Calculated properties

formula, symmetry, case, method, remark, result, expt.
ThZnSe3, "Cmcm, No. 63", -, SevenNet-l3i5 (machine-learned potential), -, bulk elastic modulus 68 GPa, -
zinc oxide, "P63/mmc, No. 194", -, HSE06@PBE, -, theoretical minimum direct energy gap 2.393 eV, "ZnO (wurtzite, P63mc): band gap = 3.2 eV"
CaMgZnN2, "P2/c, No. 13", cell parameters taken from SrMgZnN2, PBEsol, -, conduction-band effective mass 0.13 m₀, -
Mg5Zn2O7, "C2/m, No. 12", -, PBE, -, lattice parameter a 13.16 angstrom; cell parameter along the b axis 3.024 angstrom; lattice parameter c 7.404 angstrom; calculated density 4.428 g/cm³; mean nearest-neighbour distance 2.125 angstrom; angle between the a and c axes of the conventional cell 112.0 °, -
Ga8P3As2Sb3, "Pm, No. 6", (100) in-plane biaxial strain of +1.2%, PBE, -, E(ε) − E(0) 2.643 meV per atom; average in-plane stress (tensile positive) 1.511 GPa, -
Ca3MnAl2Si3, P63/mmc, -, PBE, -, lattice parameter a 4.181 angstrom; lattice parameter c 26.45 angstrom, -
VW2NbS8, "Pmm2, No. 25", "+2% strain along the [100] axis, no transverse cell relaxation", PBE+D3(BJ), -, mean nearest-neighbour distance 2.395 angstrom; minimum distance from V to its nearest neighbors 2.364 angstrom; longest V bond length in the first coordination shell 2.378 angstrom, -
aluminum antimonide, "Pmmn, No. 59", (100) in-plane biaxial strain of +0.8%, SevenNet-0 (machine-learned potential), doubtful, lowest Γ-point phonon frequency excluding acoustic modes (imaginary reported as negative) -52.60 cm⁻¹, -
Mn3RuSi4, R3, at 4 GPa, PBE, -, lattice parameter a 6.447 angstrom; lattice parameter c 7.896 angstrom; calculated density 6.630 g/cm³; mean nearest-neighbour distance 2.307 angstrom; average distance from the Si site to its 13 nearest neighbors 2.619 angstrom, -
AsTaO4, "Cmmm, No. 65", -, PBE, -, cell volume per atom 12.4 A^3/atom, -
Hf2CrN3, "C2/m, No. 12", ordered Immm structure, PBEsol, -, magnetic moment per atom 0.36 Bohr magnetons per atom, -
NbWSi4, "C2/m, No. 12", -, PET-MAD-S 1.6 (machine-learned potential), -, formation energy from the elements -0.38 eV/atom, -
Zn3S2Se, C222, -, HSE06@PBE, -, theoretical energy band gap 1.97 eV, -
cinnabar-type mercury telluride, -, -, PET-OMat-S (machine-learned potential), -, cell volume per atom 33.8 A^3/atom, HgTe (F-43m): volume = 33.70 Å³/atom (diffraction)
K2MoCl6, Fm-3m, +0.75% biaxial strain in the (111) plane, PBE, -, magnetic moment per atom 0.22 Bohr magnetons per atom, -
BiSb3Se2Te4, "Imm2, No. 44", at 1 gigapascals, r2SCAN, -, density of states N(E) averaged over approximately E_F ± 0.2 eV 0.556 states/eV per atom, -